Calculated properties

Crystal; Space group; Method; Remark; Result; experiment
Ni2 Pd3; #139; r2SCAN; -; "maximum on-site magnetic moment 1.03 μ_B; saturation magnetic polarisation Js 0.51 T; magnitude of the spin polarization at the Fermi level 77 %; energy of the lowest non-ferromagnetic order relative to the ferromagnetic state 10 meV per magnetic atom"; -
Co2Zr2TaN5; P-1; r2SCAN; -; "maximum on-site magnetic moment 2.08 μ_B; saturation magnetic polarisation Js 0.02 T; magnitude of the spin polarization at the Fermi level 12 %"; -
Cr1 Li1 O2; #164; r²SCAN+U; -; "maximum on-site magnetic moment 2.39 μ_B; saturation magnetic polarisation Js 0.00 T; energy of the lowest non-ferromagnetic order relative to the ferromagnetic state -82.2 meV per magnetic atom"; Cr1 Li1 O2 (R-3m): ordered moment 2.68 μB (for Cr, neutron diffraction)
B4 Fe5 Mn3; #65; r2SCAN; -; "maximum on-site magnetic moment 2.76 μ_B; saturation magnetic polarisation Js 0.00 T; magnitude of the spin polarization at the Fermi level 0.00 %; energy of the lowest non-ferromagnetic order relative to the ferromagnetic state -7 meV per magnetic atom"; -
Fe2 Ni1 S3; #167; r2SCAN; -; "maximum on-site magnetic moment 3.33 μ_B; saturation magnetic polarisation Js 0.00 T; magnitude of the spin polarization at the Fermi level 0.00 %"; -
As2 B4 C4 Ca3 Fe2; #5; r2SCAN; -; "maximum on-site magnetic moment 2.92 μ_B; saturation magnetic polarisation Js 0.00 T; magnitude of the spin polarization at the Fermi level 0.00 %; energy of the lowest non-ferromagnetic order relative to the ferromagnetic state -201 meV per magnetic atom"; -
Ba1 La2 O12 Re4; #6; HSE06; -; "maximum on-site magnetic moment 1.25 μ_B; saturation magnetic polarisation Js 0.00 T; energy of the lowest non-ferromagnetic order relative to the ferromagnetic state -414 meV per magnetic atom"; -
YSc2Ge; P21/m; r2SCAN; the magnetic order is undecided; "maximum on-site magnetic moment 0.37 μ_B; saturation magnetic polarisation Js 0.00 T; magnitude of the spin polarization at the Fermi level 0.00 %; energy of the lowest non-ferromagnetic order relative to the ferromagnetic state -3 meV per magnetic atom"; -
Ba2 Mn2 O5; #5; r2SCAN; -; "maximum on-site magnetic moment 3.11 μ_B; saturation magnetic polarisation Js 0.00 T; energy of the lowest non-ferromagnetic order relative to the ferromagnetic state -86 meV per magnetic atom"; -
Co3 O12 Ru1 Sr4; #10; r²SCAN+U; -; "maximum on-site magnetic moment 2.82 μ_B; saturation magnetic polarisation Js 0.00 T; magnitude of the spin polarization at the Fermi level 0.00 %; energy of the lowest non-ferromagnetic order relative to the ferromagnetic state -15 meV per magnetic atom"; -
F8 Fe5 Li1 O4; #65; r²SCAN+U; -; "maximum on-site magnetic moment 3.98 μ_B; saturation magnetic polarisation Js 0.00 T; energy of the lowest non-ferromagnetic order relative to the ferromagnetic state -180 meV per magnetic atom"; -
Ga1 H1 Mn4 Ti3; #123; r2SCAN; -; "maximum on-site magnetic moment 3.15 μ_B; saturation magnetic polarisation Js 0.00 T; magnitude of the spin polarization at the Fermi level 0.00 %"; -
B3 Cr2 La2; #35; r2SCAN; -; "maximum on-site magnetic moment 2.17 μ_B; saturation magnetic polarisation Js 0.02 T; magnitude of the spin polarization at the Fermi level 1 %; energy of the lowest non-ferromagnetic order relative to the ferromagnetic state -197 meV per magnetic atom"; -
Cl3 Mo1 O1; #113; r²SCAN+U+rVV10; the magnetic order is undecided; "maximum on-site magnetic moment 0.42 μ_B; saturation magnetic polarisation Js 0.00 T; energy of the lowest non-ferromagnetic order relative to the ferromagnetic state 0.0 meV per magnetic atom"; -
Ge1 S5 V2; #5; r²SCAN+rVV10; -; "maximum on-site magnetic moment 1.72 μ_B; saturation magnetic polarisation Js 0.00 T"; -
Fe1 N6 Ta3; #33; r2SCAN; -; "maximum on-site magnetic moment 3.30 μ_B; saturation magnetic polarisation Js 0.00 T; energy of the lowest non-ferromagnetic order relative to the ferromagnetic state -309 meV per magnetic atom"; -
Hf2 Mn1 N5 Ta1; #36; r2SCAN; -; "maximum on-site magnetic moment 3.80 μ_B; saturation magnetic polarisation Js 0.00 T; energy of the lowest non-ferromagnetic order relative to the ferromagnetic state -45 meV per magnetic atom"; -
Ti5VCrSb; Pmm2; r2SCAN; -; "maximum on-site magnetic moment 3.08 μ_B; saturation magnetic polarisation Js 0.00 T; magnitude of the spin polarization at the Fermi level 0.00 %"; -
Al1 C5 Cr2 Ti4; #194; r2SCAN; the magnetic order is undecided; "maximum on-site magnetic moment 1.85 μ_B; saturation magnetic polarisation Js 0.37 T; magnitude of the spin polarization at the Fermi level 28 %; energy of the lowest non-ferromagnetic order relative to the ferromagnetic state 9 meV per magnetic atom"; -
Ge3 Mo1 N4; #166; r2SCAN; -; "maximum on-site magnetic moment 0.56 μ_B; saturation magnetic polarisation Js 0.00 T; magnitude of the spin polarization at the Fermi level 0.00 %; energy of the lowest non-ferromagnetic order relative to the ferromagnetic state -6 meV per magnetic atom"; -
F7 Fe1 Ni2; #2; r²SCAN+U; -; "maximum on-site magnetic moment 4.08 μ_B; saturation magnetic polarisation Js 0.08 T; energy of the lowest non-ferromagnetic order relative to the ferromagnetic state -52 meV per magnetic atom"; -
Ti3Mn4AlH; Pmmm; r2SCAN; -; "maximum on-site magnetic moment 3.21 μ_B; saturation magnetic polarisation Js 0.78 T; magnitude of the spin polarization at the Fermi level 26 %"; -
Ge1 Mn2 Se5; #6; r²SCAN+rVV10; the magnetic order is undecided; "maximum on-site magnetic moment 3.46 μ_B; saturation magnetic polarisation Js 0.42 T; magnitude of the spin polarization at the Fermi level 64 %; energy of the lowest non-ferromagnetic order relative to the ferromagnetic state 1 meV per magnetic atom"; -
F6 Mn1; #2; r²SCAN+U+rVV10; -; "maximum on-site magnetic moment 1.80 μ_B; saturation magnetic polarisation Js 0.14 T; energy of the lowest non-ferromagnetic order relative to the ferromagnetic state 8 meV per magnetic atom"; -
B4 Gd1 W1; #191; r2SCAN; -; "maximum on-site magnetic moment 6.95 μ_B; saturation magnetic polarisation Js 1.30 T; magnitude of the spin polarization at the Fermi level 23 %; energy of the lowest non-ferromagnetic order relative to the ferromagnetic state 7 meV per magnetic atom"; -
Fe1 Hf2 Nb1; #38; r2SCAN; -; "maximum on-site magnetic moment 2.34 μ_B; saturation magnetic polarisation Js 0.00 T; magnitude of the spin polarization at the Fermi level 0.00 %; energy of the lowest non-ferromagnetic order relative to the ferromagnetic state -19 meV per magnetic atom"; -
Br2 Cl2 Re1; #43; r²SCAN+rVV10; -; "maximum on-site magnetic moment 1.53 μ_B; saturation magnetic polarisation Js 0.00 T; energy of the lowest non-ferromagnetic order relative to the ferromagnetic state -48.1 meV per magnetic atom"; -
Mg3Ta2N4; R-3m; r2SCAN; the magnetic order is undecided; "maximum on-site magnetic moment 0.09 μ_B; saturation magnetic polarisation Js 0.06 T; magnitude of the spin polarization at the Fermi level 39 %"; -
Pd1 Se4 V1; #166; r2SCAN; the magnetic order is undecided; "maximum on-site magnetic moment 1.37 μ_B; saturation magnetic polarisation Js 0.10 T; magnitude of the spin polarization at the Fermi level 38 %; energy of the lowest non-ferromagnetic order relative to the ferromagnetic state 0.0 meV per magnetic atom"; -
B4 Co1 Fe3 Y4; #25; r2SCAN; the magnetic order is undecided; "maximum on-site magnetic moment 2.48 μ_B; saturation magnetic polarisation Js 0.03 T; magnitude of the spin polarization at the Fermi level 36 %; energy of the lowest non-ferromagnetic order relative to the ferromagnetic state -101 meV per magnetic atom"; -
Na2 O6 Os1 Sn1; #14; r2SCAN; -; "maximum on-site magnetic moment 0.90 μ_B; saturation magnetic polarisation Js 0.21 T; energy of the lowest non-ferromagnetic order relative to the ferromagnetic state 24 meV per magnetic atom"; -
As5 Cr3 Eu1 Ti1; #187; r2SCAN; the magnetic order is undecided; "maximum on-site magnetic moment 6.68 μ_B; saturation magnetic polarisation Js 0.00 T; magnitude of the spin polarization at the Fermi level 0.00 %; energy of the lowest non-ferromagnetic order relative to the ferromagnetic state -71 meV per magnetic atom"; -